Measurements on GeSe (Pnma) find a thermal conductivity of 2.2 W/(m K) (polycrystal, 300 K) and a thermal conductivity of 1.8 W/(m K) (polycrystal, 300 K). r²SCAN+D4 gives GeSe (space group Cmcm) (remark: without scattering by electrons) a lattice thermal conductivity along a at 300 K by the Boltzmann equation in r2SCAN of 8.98 W/(m K), a lattice thermal conductivity along b at 300 K by the Boltzmann equation in r2SCAN of 0.77 W/(m K), a lattice thermal conductivity along c at 300 K by the Boltzmann equation in r2SCAN of 6.64 W/(m K), a mean lattice thermal conductivity with one isotope of each element at 300 K by the Boltzmann equation in r2SCAN of 5.66 W/(m K) and a lattice thermal conductivity in its best direction at 300 K by the Boltzmann equation in r2SCAN of 8.98 W/(m K).